Computed values

HSE run on Be₂CdZnSe₄ (Cm, #8) finished: calculated band gap = 3.0 eV
r2SCAN0 run on CeSiO4 (I41/amd) finished: calculated band gap = 4.1 eV
GGA-PBEsol run on CePt2Si2 (P4/nmm), (100) surface, 6.3 Å film finished: calculated band gap = 0.0 eV; vs lab value: bulk CePt2Si2 (CaBe2Ge2 type, P4/nmm): band gap = 0 eV (a metal, no gap)
HSE06@PBE run on Bi₂Sb₂Se₃Te₃ (Pm, #6), two-dimensional (2D) nanosheet, 2-layer finished: calculated band gap = 0.6 eV
HSE03 run on GeSb₂Se₂Te₂ (R3m, #160), two-dimensional (2D) nanosheet, 2-layer finished: calculated band gap = 0.0 eV
GGA-PBE run on Al₂SiO₅ (Cmcm, #63), (001) surface, t_film = 9.1 Å finished: calculated band gap = 5.2 eV; vs lab value: bulk Al2SiO5 (Pnma): band gap = 9.1 eV (single crystal, XPS valence edge plus core-level electron energy loss onset)
PBE0@PBE run on NaSnP (P6₃mc, #186), (112̄0) surface, t_film = 9.8 Å finished: calculated band gap = 1.2 eV; vs lab value: bulk NaSnP (P63mc): optical gap = 0.95 eV (from a Tauc plot for an indirect gap, at an unstated temperature, by diffuse reflectance)
r2SCAN+D3(BJ) run on Al₅GaAs₄Sb₂ (Cm, #8) finished: calculated band gap = 1.4 eV
GW (G₀W₀@PBEsol) run on ScGa3O6 (R3) finished: calculated band gap = 5.1 eV
GGA-PBE run on cadmium stannate (Pbam, #55), (010) surface, t_film = 5.0 Å finished: calculated band gap = 0.9 eV
HSE06@PBE run on Cd₂HgZn₂Se₅ (Cm, #8) finished: calculated band gap = 1.1 eV
r²SCAN run on Hg₃S₂Te (P3m1, #156), (112̄0) surface, t_film = 8.8 Å finished: calculated band gap = 1.0 eV